Calculated properties

Crystal & Symmetry & System & Functional & Remark & Result & experiment \\
\hline
ScZnAlO$_{4}$ & R3m & (0001) in-plane biaxial strain of +2%, no out-of-plane cell relaxation & PET-OMAD-S (machine-learned potential) & - & strain energy 10.53 meV/atom; half-trace of the in-plane stress tensor (compression negative) 7.460 GPa & - \\
diniobium pentoxide (Nb$_{2}$O$_{5}$) & Pmmn & (010)-plane biaxial strain: +2.25% & HSE06@PBE & - & calculated bandgap 4.32 eV & unstrained Nb2O5 (amorphous): band gap = 3.4 eV \\
ZrNiSi$_{2}$ & Pmn2$_{1}$ & (100)-plane biaxial strain: +0.75% & SevenNet-0 (machine-learned potential) & - & strain energy 0.673 meV/atom; half-trace of the in-plane stress tensor (compression negative) 0.929 GPa & - \\
Ga$_{2}$AlAs$_{2}$Sb & Imm2 & uniaxially strained by -0.75% along [100] & r2SCAN meta-GGA & without LO-TO splitting & highest Γ-point phonon frequency 364 cm-1 & - \\
GaAl$_{3}$N$_{4}$ & P$\bar{4}$3m & - & PET-OMat-S (machine-learned potential) & - & atomic volume 10.9 Å^3/atom & - \\
rhombohedral lanthanum iron oxide & - & ferromagnetic configuration & SCAN & doubtful & E$_{form}$ -2.81 eV/atom & LaFeO3 (Pnma): formation enthalpy = -1374 kJ/mol (298 K) \\
wurtzite-derived magnesium germanium nitride & - & (001)-plane biaxial strain: -1% & r2SCAN+rVV10 & - & calculated bandgap 3.64 eV & MgGeN2 (Pna21): band gap = 4.28 eV (film, optical transmittance) \\
TaCu & P$\bar{6}$m2 & - & MACE-MPA-0 (machine-learned potential) & - & E$_{form}$ 0.28 eV/atom & - \\
BiSbS3 & - & sheet & DFT-LDA & - & ionisation energy 6.08 eV & - \\
Co$_{3}$Al & P$\bar{3}$m1 & uniaxially strained by -1% along [11$\bar{2}$0] & EAM (force field) & - & atomic volume 11.6 Å^3/atom & - \\
ScB$_{2}$N$_{3}$ & Cm & - & DFT (PBE) & - & calculated bandgap 0.39 eV & - \\
FeCoTe2 & - & two-dimensional structure & r2SCAN meta-GGA & doubtful & density of states N(E) averaged over approximately E$_{F}$ ± 0.2 eV 0.527 states/eV per atom & - \\
Zr$_{3}$HfO$_{8}$ & Amm2 & - & DFT (PBE) & - & distance from zirconium to the furthest atom in its first coordination sphere 2.082 Å & - \\
Hf$_{3}$ZrNb$_{2}$N$_{6}$ & P3m1 & (0001) in-plane biaxial strain of +2.4%, no out-of-plane cell relaxation & r2SCAN meta-GGA & - & density of states N(E) averaged over approximately E$_{F}$ ± 0.4 eV 0.381 states/eV per atom; half-trace of the in-plane stress tensor (compression negative) 14.31 GPa & - \\
Fe$_{3}$Co$_{2}$NiB$_{2}$ & P2$_{1}$ & - & DFT (PBE) & - & E$_{form}$ -0.21 eV/atom & - \\
TaCoAl$_{10}$ & R$\bar{3}$ & - & DFT (PBEsol) & - & density of states N(E) averaged over approximately E$_{F}$ ± 0.4 eV 0.353 states/eV per atom & - \\
1T-hafnium(IV) selenide & P$\bar{3}$m1 & (0001)-plane biaxial strain: -2% & DFT-LDA & - & atomic volume 22.7 Å^3/atom & - \\
Mn$_{6}$NiAlC$_{2}$ & P4/mmm & - & PET-OMat-S (machine-learned potential) & - & E$_{form}$ -0.12 eV/atom & - \\
Y$_{2}$GeSiO$_{7}$ & Cm & - & DFT (PBE) & - & electron band mass 0.49 m0 & - \\
scandium orthoniobate (ScNbO$_{4}$) & Pmc2$_{1}$ & - & MACE-MPA-0 (machine-learned potential) & - & wavenumber of the lowest-lying optical phonon at the Brillouin zone centre (negative if imaginary) 104.9 cm-1 & - \\
hexagonal cadmium(II) selenide & - & uniaxially strained by -2% along [0001] & PET-OMat-S (machine-learned potential) & - & wavenumber of the lowest-lying optical phonon at the Brillouin zone centre (negative if imaginary) 35.75 cm-1 & - \\
Y$_{3}$Sc$_{2}$InN$_{6}$ & P3m1 & - & PET-MAD-S 1.6 (machine-learned potential) & - & E$_{form}$ -1.70 eV/atom & - \\
Ge$_{5}$STe$_{4}$ & I4/mmm & - & DFT (PBE) & - & E$_{form}$ -0.06 eV/atom & - \\
LiAlPBr & R3m & - & DFT-LDA & - & E$_{form}$ -0.31 eV/atom & - \\
BaSrHf2O6 & P4/mmm & uniaxial strain ε = +1% along [010] & HSE06 hybrid DFT & - & calculated lowest direct band-gap energy E$_{dir}$ 5.396 eV & - \\
ScHO$_{2}$ & P2$_{1}$/m & - & MACE-MPA-0+D3(BJ) (machine-learned potential) & - & energy relative to the R$\bar{3}$m phase -23.46 meV/atom & - \\
Mo$_{2}$TeSe & P3m1 & - & DFT-LDA & - & density of states N(E) averaged over approximately E$_{F}$ ± 0.4 eV 0.692 states/eV per atom & - \\
CaCu$_{2}$O$_{2}$ & I4$_{1}$/amd & sheared by +1.5% between the [110] and [001] axes & PBE+D3 & - & calculated lowest direct band-gap energy E$_{dir}$ 1.399 eV & - \\
B$_{2}$AlSb$_{3}$ & P3m1 & - & HSE06 hybrid DFT & - & calculated bandgap 0.00 eV & - \\
Fe$_{3}$Pd$_{5}$ & Pmm2 & - & MACE-MPA-0 (machine-learned potential) & - & compression modulus 164 GPa & - \\
Ge$_{5}$Si$_{3}$ & P3m1 & uniaxially strained by +1.6% along [1$\bar{1}$00] & PBE0 & - & calculated lowest direct band-gap energy E$_{dir}$ 1.519 eV & - \\
hexagonal close-packed aluminium & - & - & r2SCAN+rVV10 & - & compression modulus 90 GPa & Al (Fm-3m): bulk modulus = 75 GPa (adiabatic) \\